{"formula": "TaVO5", "sg": "P21/m", "case": "+2.4% biaxial strain in the (001) plane", "experimental value": "unstrained TaVO5 (Pnma): volume 16.19 Å³/atom (diffraction)", "xc": "PET-MAD-S 1.6 (machine-learned potential)", "mean atomic volume [Å^3/atom]": 13}
{"formula": "ordered GaP₀.₄As₀.₆", "sg": "#119", "case": "-2.4% biaxial strain in the (001) plane", "xc": "DFT (LDA)", "electron band mass [mₑ]": 0.31}
{"formula": "ordered Cd₀.₂Zn₀.₈S", "sg": "#160", "experimental value": "Cd0.2Zn0.8S (alloy, F-43m): band gap 3.25 eV (film, 190 nm, optical absorption)", "xc": "PBE0", "calculated electronic band gap [eV]": 3.4}
{"formula": "Pd₂ZnBi", "sg": "#225", "case": "on the lattice of Pd2AgBi", "xc": "PET-OMAD-S (machine-learned potential)", "remark": "without LO-TO splitting", "top zone-centre optical mode [cm-1]": 116}
{"formula": "HfSiC₂", "sg": "#186", "xc": "MACE-MPA-0 (machine-learned potential)", "remark": "doubtful: it relaxed to a cell whose proportions differ from the given one's by over 8%", "min. optical phonon freq. at Γ (imag. as negative) [cm-1]": 57.85}
{"formula": "PbSrZr₂O₆", "sg": "#123", "xc": "DFT-r2SCAN", "density ρ [g/cm^3]": 6.633, "mean NN distance [Å]": 2.245, "a [Å]": 4.155, "c [Å]": 8.314, "⟨d_NN⟩ (Zr site, 6-fold coordination) [Å]": 2.078}
{"formula": "B2 LuAg", "xc": "WC", "remark": "without LO-TO splitting", "top zone-centre optical mode [cm-1]": 122}
{"formula": "GaAlAsP", "sg": "#6", "xc": "optB88-vdW", "directional harmonic mean hole mass ⟨1/m_h*⟩⁻¹ [mₑ]": 0.225}
{"formula": "ErZn", "sg": "#221", "case": "on the lattice of LaZn", "xc": "DFT-PBEsol", "mean NN distance [Å]": 3.196, "⟨d_NN⟩ (Er site, 8-fold coordination) [Å]": 3.196}
{"formula": "Ga3ScAl2N6", "sg": "P31m", "xc": "PET-OMat-S (machine-learned potential)", "G_Hill [GPa]": 92.46, "Hill-averaged Young's modulus [GPa]": 234.6, "C11 [GPa]": 306.9, "C12 [GPa]": 121.3, "C13 [GPa]": 94.67, "C33 [GPa]": 289.0}
{"formula": "VTaO₄", "sg": "#119", "case": "-1% biaxial strain in the (110) plane", "xc": "LAK", "net magnetization [μB/atom]": 0.3}
{"formula": "CaSe₂", "sg": "#139", "case": "+3% uniaxial strain along [001]", "xc": "GW (G0W0 from PBE)", "calculated electronic band gap [eV]": 1.1}